Calculated properties

HSE06 predicts that the (110) surface of TaPt8 (space group I4/mmm) (5.9 Å film) has a density of states within about 0.2 eV of the Fermi level of 0.580 states/eV per atom. HSE06 gives Ag₂ZnSiO₄ (100) (space group I4̄) (12.4 Å film) a calculated band gap of 2.2 eV. PBEsol gives AgGaTe₂ (010) (space group P2₁/c) (12.2 Å film) a surface energy of 0.3 J/m². HSE06 gives KC (space group I4₁/acd) a lattice constant a of 7.623 Å and a lattice constant c of 14.56 Å. In the lab, KC (I41/acd) shows a = 7.594, c = 14.664 Å (298 K, powder X-ray diffraction). PBEsol+DMFT gives HfZr₂Ti₅N₄ (space group Pmm2) a largest lasting moment of a d shell in the paramagnet of 0.110 μB and a largest instantaneous moment of a d shell of 1.554 μB. HSE06 predicts that Co₂PdNi (112̄0) (space group P6̄m2) (3.8 Å film) has a calculated band gap of 0.0 eV. r2SCAN gives NbVP₈ (space group C2) a density of 3.926 g/cm³, a mean distance to the nearest neighbour of 2.246 Å, a lattice constant a of 5.328 Å, a lattice constant b of 11.22 Å, a lattice constant c of 5.926 Å and a β of the conventional cell of 110.8 °. PET-OMat-S (machine-learned potential) predicts that Li₂Ba₂PSb (112̄0) (space group P6̄m2) (4.7 Å film) has a surface energy of 0.4 J/m². r²SCAN+D4 gives a neutral interstitial lithium atom in CsRbHgF₆ (space group P3m1) (27-atom cell) a density of states within about 0.4 eV of the Fermi level of 0.583 states/eV per atom. HSE06 predicts that Li₈Be₄Sn₃Ge (space group P4̄3m) has a density of 3.845 g/cm³, a mean distance to the nearest neighbour of 2.591 Å, a lattice constant a of 6.079 Å, a mean distance from Sn to its 8 nearest neighbours of 2.659 Å and a mean distance from Ge to its 8 nearest neighbours of 2.556 Å. r2SCAN gives BaScSn (space group P4/nmm) an energy of formation of -0.7 eV per atom. PET-MAD-S 1.6 (machine-learned potential) gives La₆PS₅ (010) (space group C2/m) (18.6 Å film) a surface energy of 1.1 J/m². r2SCAN predicts that KYTe₄ (space group P4/nbm) has an elastic constant C33 of 35.27 GPa, an elastic constant C44 of 11.91 GPa, a Poisson's ratio (Hill average) of 0.240, a longitudinal speed of sound in a polycrystal of 3.201 km/s, a transverse speed of sound in a polycrystal of 1.871 km/s and an elastic Debye temperature of 189.8 K. PBEsol gives a neutral calcium antisite on the magnesium site (site 1 of 2) in Ca₅Mg₄Y (space group P4/mmm) (40-atom cell, from the pure elements) a defect formation energy of 0.4 eV. LDA gives Cs2TaBr6 (space group Fm-3m) a density of states within about 0.4 eV of the Fermi level of 0.774 states/eV per atom. HSE06 predicts that silicon replacing platinum in Pt₂Al₃ (space group P3̄m1) (1 in 18) (remark: doubtful: it includes the strain energy of another functional's geometry) has a substitution energy of 3.6 eV. PBEsol gives WInO₄ (001) (space group P2₁/c) (8.0 Å film) a density of states within about 0.2 eV of the Fermi level of 0.228 states/eV per atom. r²SCAN+rVV10 predicts that the (100) surface of SrNi2Ga2 (space group I4/mmm) (12.4 Å film) has a surface energy of 1.3 J/m². HSE06 gives Ba₄Zn₂As₂BiSb (space group Pm) an energy of mixing from Ba2ZnAsSb and Ba2ZnAsBi in the P21/m structure of 0.782 meV/atom. PBEsol gives a neutral tellurium vacancy (site 1 of 3) in MgCd₃SeTe₃ (space group Pmm2) (32-atom cell, from the pure elements) a defect formation energy of 2.6 eV. r²SCANh predicts that YScN₂ (space group R3m) has a calculated widest gap near the Fermi level of 0.915 eV and a calculated gap between filled and empty levels of 0.915 eV. r2SCAN predicts that PdNiSn₄ (010) (space group P2₁/c) (3.5 Å film) has a work function of 4.3 eV. r²SCAN+D3(BJ) gives titanium replacing copper in CuSiO₃ (space group Pmma) (1 in 6) (remark: not the ground state) a lattice constant a of 8.915 Å, a lattice constant b of 2.842 Å, a lattice constant c of 4.546 Å, a mean distance from the doped site to its 4 nearest neighbours of 1.956 Å and a change in volume per atom of 1.606 %. PBEsol+DMFT predicts that the (111) surface of Ni2Si (space group Fm-3m) (6.1 Å film) has a largest lasting moment of a d shell in the paramagnet of 0.035 μB, a largest instantaneous moment of a d shell of 0.979 μB and a mass enhancement of the quasiparticles of 1.231. optB88-vdW gives antimony replacing lead (site 2 of 3) in Pb₄SSe₃ (space group Imm2) (1 in 16) a calculated gap between filled and empty levels of 0.000 eV. r²SCAN+rVV10 gives a sheet of GeSbSe (space group C2/m) (1 layer) an ionization potential of 4.8 eV. r2SCAN gives Y₄AlSe₂ (110) (space group Cmcm) (7.6 Å film) a work function of 3.2 eV. LDA gives Ni3Pd2Ag3 (space group C2) a net moment of 0.2 μB per atom. WC predicts that Cd₂Zn₃S₃Se₂ (100) (space group Imm2) (6.0 Å film) has an electron affinity of 3.6 eV. r2SCAN gives the (100) surface of Nb5Fe (space group Cmmm) (9.1 Å film) a density of states within about 0.2 eV of the Fermi level of 0.983 states/eV per atom, a spin polarisation near the Fermi level of 4.38 % and a largest spin moment on one atom of 2.111 μB. r²SCAN+SOC gives the (010) surface of Hf2Ti3Ge4 (space group P21/c) (6.8 Å film) a calculated band gap of 0.0 eV. PBEsol gives CaEuFe₄Si₄ (space group Cmmm) a net moment of 0.8 μB per atom.